## V<sub>2</sub>Ir<sub>3</sub>Al (P4/mmm), point defect In<sub>Al</sub>, 1 in 4
r²SCAN results
substitution energy: 2.5 eV

## Ti<sub>2</sub>NbIn (Fm-3m), point defect Mn<sub>Ti</sub>, 1 in 16
r²SCAN results
largest spin moment on one atom: 3.694 μB

## D03 Fe<sub>3</sub>Ga, vanadium dopant on a Ga site, 1 in 8
r²SCAN results
remark: doubtful
density of states within about 0.4 eV of the Fermi level: 0.682 states/eV per atom
spin polarisation near the Fermi level: -49.31 %
net spin moment of the cell: 59.29 μB
largest spin moment on one atom: 2.753 μB

## Sr<sub>3</sub>Mg<sub>9</sub>Zn<sub>2</sub> (Immm)
r²SCAN results
lattice constant a: 4.906 Å
lattice constant b: 11.07 Å
lattice constant c: 14.19 Å

## CdHg<sub>3</sub>S<sub>2</sub>SeTe (Amm2)
GGA-PBEsol results
volume: 28 Å³/atom

## Hf<sub>3</sub>N<sub>2</sub>O<sub>3</sub> (Cmc2<sub>1</sub>), point defect N<sub>i</sub> (q = 0), 32-atom cell
Hartree-Fock results
net spin moment of the cell: 1 μB
largest spin moment on one atom: 0.355 μB

## BaCuSbSe3 (P21/m)
HISS results
remark: doubtful
hole mass (harmonic mean over directions): 1.068 m_e

## Mg<sub>2</sub>AuSn(110) (P4/mmm), 13.8 Å film
HSE results
calculated band gap: 0.0 eV

## FeCo<sub>2</sub>Pt(100) (I-4m2), 5.4 Å film
BEEF-vdW results
net magnetic moment: 1.8 μB/atom

## Rb<sub>2</sub>Li<sub>2</sub>ThO<sub>4</sub> (C2/m), point defect Ta<sub>Th</sub>, 25% Ta
OFR2 results
remark: doubtful
net spin moment of the cell: 0.943 μB

## nickel(II) orthosilicate (Fd-3m), point defect S<sub>O</sub>, 1 in 16
PBEsol+DMFT results
largest lasting moment of a d shell in the paramagnet: 1.896 μB
largest instantaneous moment of a d shell: 1.923 μB

## Pt<sub>4</sub>Ni<sub>5</sub> (I4/mmm)
SevenNet-0 (machine-learned potential) results
remark: without LO-TO splitting
highest zone-center phonon frequency: 256 cm-1

## dehydroxylated pyrophyllite (Al2Si4O11) (P-1)
r2SCAN+D3(BJ) results
volume: 13 Å³/atom
experiment: volume 13.06 Å³/atom (diffraction)

## Sr2CuO2Cl2 (I4/mmm), I substituting for Cl, 1 in 10
HSEsol results
density of states within about 0.4 eV of the Fermi level: 0.093 states/eV per atom

## Nb5Te4 (I4/m), (101) surface, 6.8 Å film
DFT-LDA results
density of states within about 0.2 eV of the Fermi level: 0.681 states/eV per atom

## La<sub>2</sub>PAs (R-3m)
vdW-DF-C09 results
density of states within about 0.2 eV of the Fermi level: 0.117 states/eV per atom

## TaTi<sub>4</sub>C<sub>5</sub> (I4/m), point defect Si<sub>C</sub> (next to 2 Ta and 4 Ti), 1 in 15
BEEF-vdW results
remark: doubtful: it includes the strain energy of another functional's geometry
substitution energy: 3.5 eV

## Y<sub>2</sub>Rh<sub>3</sub>PdGa<sub>4</sub> (C222), point defect La<sub>Y</sub>, 1 in 6
r²SCAN results
density of states within about 0.4 eV of the Fermi level: 0.526 states/eV per atom

## half-Heusler LiZnAs (F-43m), (110) surface, 16.6 Å film
HSE results
calculated smallest direct gap: 1.548 eV
experiment: bulk LiZnAs (F-43m): band gap 1.5 eV (direct)

## CaLa<sub>5</sub>S<sub>8</sub> (I-4), point defect Gd<sub>La</sub> (site 1 of 2), 1 in 10
r²SCAN results
substitution energy: 0.5 eV

## Sc<sub>4</sub>IrCu<sub>2</sub>Zn(10-10) (R-3m), 4.0 Å film
r2SCAN+D3(BJ)-ATM results
calculated band gap: 0.0 eV

## cobalt metal(0001) (P6/mmm), 8.0 Å film
MEAM (force field) results
surface energy: 1.9 J/m2
experiment: Co (phase not stated): mean surface energy 1.95 J/m² (at melting point)

## Ag<sub>2</sub>Al<sub>2</sub>STe<sub>3</sub> (C2), point defect As<sub>S</sub>, 1 in 4
r2SCAN+D3(BJ) results
substitution energy: 2.1 eV

## iron trifluoride (I4<sub>1</sub>/amd), point defect Zn<sub>Fe</sub>, 1 in 8
r2SCAN+rVV10 results
remark: doubtful: the moment doesn't fit the electron count, so bands are partly filled on this k-mesh
calculated widest gap near the Fermi level: 1.492 eV
calculated gap between filled and empty levels: 0.000 eV